Within DFT (PBEsol), a BaAg2S2(11-20) slab [P-3m1] (6.5 Å thin film) is found to have an ionisation energy of 3.94 eV.
Within DFT (r2SCAN), a (100) film of InSb (about 12 Å thick, with N for the outermost Sb) (remark: doubtful) is found to have a N(E) within ~0.2 eV of E_F of 0.281 states/eV per atom.
an In6P3SbAs2(10-10) slab [P31m] (6.4 Å thin film) was studied in PBE+D3(BJ), where its ionisation energy equals 5.04 eV.
Within MACE-MPA-0 (machine-learned potential), fluorite protactinium(IV) oxide is found to have a V/N of 13.7 Å³ per atom. Measurements on it find a volume of 13.90 Å³/atom (diffraction).